First-principles data

Task: estimate the N12 result for SnSi2 (space group P3m1) (+2.4% biaxial strain in the (0001) plane).
Answer: mean atomic volume 24.8 Å³ per atom

Q: What does SevenNet-l3i5 (machine-learned potential) give for tetragonal K3O4F (space group No. 139)?
A: The mean atomic volume is 18.7 Å³ per atom.

Task: estimate the r2SCAN meta-GGA result for caesium silver indium chloride double perovskite.
Answer: mean atomic volume 29.0 Å³ per atom
In the lab, it shows a volume of 28.68 Å³/atom (213 K, diffraction).

Q: What does DFT (PBEsol) give for SrAl2O4 (space group C2) (-1.5% biaxial strain in the (010) plane)?
A: The mean atomic volume is 13.5 Å³ per atom.
In the lab, unstrained SrAl2O4 (P21) shows a volume of 13.71 Å³/atom (diffraction).

Task: estimate the PET-OMAD-S (machine-learned potential) result for rhombohedral AlGa4BN6 (space group No. 146).
Answer: mean atomic volume 10.2 Å³ per atom

Task: estimate the DFT-LDA result for monoclinic BiBa2SbO5 (space group No. 4).
Answer: mean atomic volume 17.1 Å³ per atom

Q: What does WC give for cubic Zn2MgBa (space group No. 225)?
A: The mean atomic volume is 24.5 Å³ per atom.

Q: What does SevenNet-l3i5 (machine-learned potential) give for tetragonal Ag2CuCoPb4N2 (space group No. 139)?
A: The mean atomic volume is 21.0 Å³ per atom.